Calculated properties

Task: estimate the r²SCAN0 result for epsilon-indium monoselenide (P-6m2).
Answer: theoretical max. energy gap near E_F 2.100 eV and theoretical energy separation between the highest filled and lowest empty states 2.100 eV
When it is measured, the band gap is 1.31 eV (4 K, near-band-edge photoluminescence peak).

Q: What does HSEsol give for Ba substituting for La in MgLa2GeO6 (R-3) (1 in 6)?
A: The theoretical max. energy gap near E_F is 5.689 eV, the theoretical energy separation between the highest filled and lowest empty states is 0.000 eV, the total magnetic moment per cell is 1 μ_B and the largest local spin magnetic moment μ_spin is 0.205 μ_B.

Q: What does hybrid DFT (HSE06) give for Ge6SSe4Te (P3m1)?
A: The theoretical max. energy gap near E_F is 0.468 eV and the theoretical energy separation between the highest filled and lowest empty states is 0.468 eV.

Task: estimate the hybrid DFT (HSE06) result for chalcopyrite ZnSiAs2 (I-42d).
Answer: theoretical max. energy gap near E_F 1.819 eV and theoretical energy separation between the highest filled and lowest empty states 1.819 eV
Measurements on ZnSiAs2 (I-42d) find a band gap of 1.7 eV (chalcopyrite, 298 K).

Q: What does GW (G0W0 from PBEsol) give for a neutral vacancy on the Te sublattice (V(Te)) (site 1 of 6) in Cd5Mg2STe6 (Cm) (28-atom host supercell)?
A: The theoretical max. energy gap near E_F is 1.693 eV and the theoretical energy separation between the highest filled and lowest empty states is 1.693 eV.

Q: What does hybrid DFT (HSE06) give for In5S6Tl (P2_1/m)?
A: The theoretical max. energy gap near E_F is 1.830 eV and the theoretical energy separation between the highest filled and lowest empty states is 1.830 eV.

Q: What does hybrid DFT (HSE06) give for a Pb atom occupying a Na lattice site (Pb(Na)) in LiNaS (P4/nmm) (with 25% lead)?
A: The theoretical max. energy gap near E_F is 1.466 eV, the theoretical energy separation between the highest filled and lowest empty states is 0.000 eV, the total magnetic moment per cell is 1 μ_B and the largest local spin magnetic moment μ_spin is 0.347 μ_B.

Task: estimate the HSE12 result for BaCu3InS4 (Ama2).
Answer: theoretical max. energy gap near E_F 2.477 eV and theoretical energy separation between the highest filled and lowest empty states 2.477 eV
When it is measured, the band gap is 2.02 eV (UV-vis diffuse reflectance).